formula & space group & case & functional & V/N [Å3/atom] & observed \\
\hline
V₃Re₂Al & P4/mmm, no. 123 & - & PBEsol & 13.7 & - \\
ZrTeS2 & Pm & - & rev-vdW-DF2 & 23.5 & - \\
Pd₃Cu₂ & R3̄m, no. 166 & - & HSE06 & 13.9 & - \\
Cs₃Hg₃P₂ & R3̄m, no. 166 & - & PBEsol & 31.6 & - \\
Ga₄AlInN₆ & R3, no. 146 & +1% biaxial strain in the (11-20) plane & PBEsol & 12.0 & - \\
CoNi5 & P2/m & +0.5% biaxial strain in the (100) plane & SOGGA11 & 11.8 & - \\
Hf₃GeO₈ & Cmmm, no. 65 & - & r2SCAN & 10.4 & - \\
ordered Sn₀.₅Ge₀.₅S₀.₂₅Se₀.₇₅ & I4/mmm, no. 139 & at 4 GPa & r2SCAN & 22.7 & - \\
In2Al2PAs3 & Cmm2 & +3% biaxial strain in the (001) plane & PBEsol+D3(BJ) & 24.5 & - \\
AgGaP2Se6 & P-31c & - & r²SCAN+D3(BJ) & 23.4 & volume 23.44 Å³/atom (diffraction) \\
InAs & P63/mmc & - & LDA & 22.2 & InAs (F-43m): volume 27.79 Å³/atom (diffraction) \\
LiHf₂Cl₆ & P3̄1m, no. 162 & at 2 GPa & HISS & 20.5 & - \\
Cs₂MgMnAg₂S₄ & C222, no. 21 & - & SevenNet-0+D3(BJ) (machine-learned potential) & 25.9 & - \\
In₅Te₆ & C2/m, no. 12 & - & HSE06 & 30.9 & - \\
Pb₂SnTiO₆ & P4mm, no. 99 & - & r2SCAN & 13.3 & - \\
V₂WFe & Fm3̄m, no. 225 & - & MACE-MPA-0 (machine-learned potential) & 13.4 & - \\
CdFeC₂O₆ & R3̄, no. 148 & spins ferromagnetic & PBEsol & 10.4 & - \\
Zr₆CuP₂ & P6̄2m, no. 189 & - & r2SCAN & 18.9 & - \\
Cu₂CoSn & R3m, no. 160 & at 2.5 GPa & PBEsol & 13.1 & - \\
W₃Ta₇ & C2/m, no. 12 & - & PBEsol & 17.0 & - \\
Ir₅Ni₃ & I4̄m2, no. 119 & - & HSE06 & 12.8 & - \\
Ir₆Al₅Si & Cmmm, no. 65 & - & r2SCAN & 13.4 & - \\
Cu₂HgSiO₄ & Pmn2₁, no. 31 & - & SOGGA & 11.7 & - \\
CaZnBiSb & I4/mmm & -1% biaxial strain in the (100) plane & PET-MAD-S 1.6 (machine-learned potential) & 26.6 & - \\